Computed values

Compound  Space group  Method  Atomic volume [Å^3/atom]  measured
Tm3Pd8Sb4  Fm-3m  PBEsol  18  -
C4N5S3  P-1  r2SCAN+rVV10  14  C4N5S3 (P21/c): volume = 13.66 Å³/atom (293 K, diffraction)
monoclinic K₆Co₂O₇  P2₁/c  r2SCAN+U  18  -
Y16RhSi31  Fmm2  r²SCAN  19  -
rhombohedral ZnGaAsS  R3m  HSE06  22  -
cubic HfZr₃O  Pm3̄m  r2SCAN+rVV10  18  -
tetragonal Sc₃UN₄  I4/mmm  r²SCAN  12  -
cubic ScCo  Pm3̄m  r²SCAN  15  volume = 15.55 Å³/atom (diffraction)
monoclinic La₃Ni₂Zn  P2₁/c  r²SCAN  23  -
hexagonal Zr₂NbAlB₈  P6/mmm  r²SCAN  10  -
orthorhombic BaTa₂O₆ (barium metatantalate)  Pbam  HSEsol  14  -
rhombohedral Nb₃Mo₃AlSn  R3  r²SCAN  17  -
cubic Nd₂O₃ (neodymium oxide)  Ia3̄  r²SCAN  17  volume = 16.97 Å³/atom (diffraction)
GdNi5  P6/mmm  r²SCAN  13  volume = 13.76 Å³/atom (diffraction)
orthorhombic ErIrSi  Pnma  r²SCAN  17  volume = 17.38 Å³/atom (diffraction)
orthorhombic Tl₂LaCl₅  Pnma  HSE06  31  -